Sn2PtLa (#63) / r2SCAN+rVV10 / calculated band gap 0.00 eV
SnLa2CaO6 (#148) / DFT (r2SCAN) / calculated band gap 4.81 eV
Cu16Si8OSe16S7 (#6) / r2SCANh / calculated band gap 1.76 eV
NaSr6NbB6O18 (#148) / DFT (r2SCAN) / calculated band gap 3.43 eV
Th3AsN3 (#160) / hybrid DFT (HSE06) / calculated band gap 1.57 eV
K3GaS3 (P21/c) / hybrid DFT (HSE06) / calculated band gap 3.92 eV
ilmenite-type TiCdO3 / TASK / calculated band gap 4.04 eV [experiment: TiCdO3 (R-3): band gap = 3.98 eV (film, 125.07 nm, UV-Vis transmission)]
LaBi3Te6 (P21/m) / hybrid DFT (HSE06) / calculated band gap 1.14 eV
Nb3Zn3N (Fd-3m) / hybrid DFT (HSE06) / calculated band gap 0.00 eV
Y2VO5 (C2/c) / hybrid DFT (HSE06) / calculated band gap 2.76 eV
Al16Ga16As31P (#42) / r2SCANh / calculated band gap 1.98 eV
In2BaP2 (#11) / G0W0 with spin-orbit coupling / calculated band gap 1.02 eV
Al4InAgSe8 (#216) / TASK / calculated band gap 0.75 eV
GaZnPS (#25) / r2SCAN+rVV10 / calculated band gap 1.17 eV
NbGdCaBaO6 (#16) / hybrid DFT (HSE06) / calculated band gap 4.58 eV
ZnAl2SiN4 (I-42m) / hybrid DFT (HSE06) / calculated band gap 4.54 eV
Zn15PbSi16As16P16 (C2) / r2SCANh / calculated band gap 0.97 eV
NbP (I41md) / hybrid DFT (HSE06) / calculated band gap 0.00 eV [experiment: band gap = 0 eV (a metal, no gap)]
MoW5Y36O72 (#2) / DFT (r2SCAN) / calculated band gap 2.71 eV
IrLaCa3 (#12) / DFT (r2SCAN) / calculated band gap 0.00 eV
In6TeO12 (R-3) / DD-RSH-CAM with spin-orbit coupling / calculated band gap 3.94 eV
Mn4Co11Ge5 (R-3m) / DFT (r2SCAN) / calculated band gap 0.00 eV
defect chalcopyrite Ga2ZnTe4 / DD-RSH-CAM with spin-orbit coupling / calculated band gap 1.68 eV [experiment: band gap = 1.35 eV (defect chalcopyrite, 298 K)]
Zn2TiO4 (Imma), start: r²SCAN / GW (G0W0 from r2SCAN) / calculated band gap 3.59 eV [experiment: Zn2TiO4 (cubic inverse spinel, Fd-3m): optical gap = 3.56 eV (direct Tauc plot, phase assigned within multiphase powder, diffuse reflectance Tauc plot)]
LaSiO3F (#190) / hybrid DFT (HSE06) / calculated band gap 7.33 eV
MgTi4N5 (Immm) / r2SCAN+rVV10 / calculated band gap 0.00 eV
KSnO2 (P-1) / r2SCAN+rVV10 / calculated band gap 2.96 eV
In3AsSe6 (P-1) / hybrid DFT (HSE06) / calculated band gap 1.41 eV
Na2Cu2ThS4 (C2/m) / hybrid DFT (HSE06) / calculated band gap 1.85 eV
clinopyroxene CaZnGe2O6 (C2/c) / hybrid DFT (HSE06) / calculated band gap 4.51 eV
InLiSi2O6 (#15) / hybrid DFT (HSE06) / calculated band gap 5.68 eV
Zn3Mn9O16 (P-4m2) / hybrid DFT (HSE06) / calculated band gap 2.81 eV